formula & space group & system & theory & remark & result & expt. \\
\hline
A-site-ordered perovskite Cu3NaO12Ru4 & - & - & r2SCAN & - & modulus of rigidity (G) 105 GPa; Young's modulus E 273 GPa & - \\
AgGa(SeO4)2 & R-3 & (0001) surface & r2SCAN+rVV10 & may be polar & surface energy γ 1.0 J m-2 & - \\
MnN3Th2 & Immm & - & r2SCAN & - & bulk modulus 203 GPa & - \\
YSc2O4 & Cmcm & - & r2SCAN & - & net spin moment 0.0 μB/atom & - \\
Hf2TaGe2 & P4/mbm & (201) surface & r2SCAN & - & vacuum work function 4.3 eV & - \\
B2Fe7Sc3 (10-14) surface & R-3m & - & r2SCAN & - & surface energy γ 2.4 J m-2 & - \\
LaBi3Ni4O12 & P1 & - & r2SCAN+U & - & atomic volume 12 A^3/atom & - \\
GdLa2O3 (150) surface & Immm & - & r2SCAN & - & surface energy γ 0.9 J m-2 & - \\
tetragonal LaVO4 & I41/amd & - & HSE06 & - & theoretical Eg^dir 4.60 eV & - \\
orthorhombic strontium dihydride & - & - & r2SCAN & - & net spin moment 0.0 μB/atom & - \\
tetragonal Mn2RhSn & I-4m2 & - & r2SCAN & - & net spin moment 0.0 μB/atom & saturation moment per atom = 0.4925 μB (inverse tetragonal Heusler, 1.8 K, SQUID magnetometry) \\
CrRhTi2 (111) surface & Fm-3m & - & r2SCAN & - & surface energy γ 2.1 J m-2 & - \\
Cd2Cl6Sr & P-31m & - & r2SCAN+rVV10 & - & net spin moment 0.0 μB/atom & - \\
CePdSn & Pnma & - & r2SCAN & - & density 8.51 g/cm^3; formation energy with respect to competing phases -86 meV atom⁻¹; crystal binding energy relative to isolated atoms 4.71 eV/atom; density of states at the Fermi energy 0.84 per eV per atom & - \\
Mo2TeSe3 & P3m1 & - & HSE06, with r2SCAN's spin-orbit correction & - & theoretical cell absorber Eg 1.07 eV & Mo2TeSe3 (alloy, P63/mmc): optical gap = 1.42 eV (1 layer, photoluminescence peak) \\
CaFe2O4-type BaGd2O4 & - & - & r2SCAN & - & density 7.57 g/cm^3; formation energy with respect to competing phases -32 meV atom⁻¹; crystal binding energy relative to isolated atoms 6.54 eV/atom & - \\
BaCoEr2O5 & Immm & - & r2SCAN+U & 4f moments left out & net spin moment 0.0 μB/atom & - \\
O24Ti15V (11-1) surface & P1 & - & r2SCAN & - & surface energy γ 1.3 J m-2 & - \\
BiNb2O6 & C2/m & - & PBEsol+DMFT at 600 K & - & magnetic-ion PDOS normalized to the total DOS at the poorer DMFT gap edge (0 when the gap is absent or determined by a wide band) 0.00 % & - \\
FeSbO2F2 & C2/c & - & PBEsol+DMFT at 600 K, paramagnetic & - & largest single-axis instantaneous local moment from dynamical mean-field theory 4.81 Bohr magnetons; largest persistent on-site moment along one axis in the paramagnetic DMFT solution 4.80 Bohr magnetons; paramagnetic bandgap Eg calculated with DMFT 4.33 eV & - \\
GaNbZr & I4/mmm & - & r2SCAN & - & E_form -0.5 eV/atom & - \\
B2 CoGa & - & - & r2SCAN & - & E_form -0.2 eV/atom & formation enthalpy = -71 kJ/mol (B2) \\
Ba2IrN2 (110) surface & I4/mmm & - & r2SCAN & - & surface energy γ 0.4 J m-2 & - \\
C2PbTi3 & P63/mmc & - & r2SCAN & - & bulk modulus 157 GPa & - \\
As4Se8Si & P-4 & scheme: MBD, parts: layers & HSE06 without dispersion (on r2SCAN+rVV10's structures) & - & HSE06 interlayer binding energy without van der Waals correction -1.2 meV/Å² & - \\
FeMoTa4 (102) surface & P4/mmm & - & r2SCAN & - & surface energy γ 3.0 J m-2 & - \\
high-temperature lithium tetrahydroborate & - & - & diffusion Monte Carlo on cohesion (with LDA's fixed nodes, against r2SCAN) & - & DMC correction to the cohesive energy 0.00 eV/atom & - \\
TlLaS2 & R-3m & - & r2SCANh & - & atomic volume 29 A^3/atom & - \\
CoNb4Si (100) surface & P4/mcc & spin polarisation off & PBEsol & - & surface energy γ 2.9 J m-2 & - \\
magnesium aluminum oxide spinel & - & - & HSE06 & - & theoretical Eg^dir 7.24 eV & - \\
As2GeK2 & Ibam & - & r2SCAN+rVV10 & - & modulus of rigidity (G) 11 GPa; Young's modulus E 28 GPa & - \\
Pt6Si5 & P21/m & (103) surface & r2SCAN & - & surface energy γ 1.6 J m-2 & - \\